DFT results

When ilmenite ZnSnO$_3$ is calculated with DFT-HSE06, the calculated least direct gap is 3.44 eV. Experiment gives ZnSnO3 (R-3) a band gap of 3.7 eV (powder, optical absorption).
We ran DFT-PBEsol on AuCd-type MoPt and found that its resistivity at 300 K is 20.2 μΩ cm.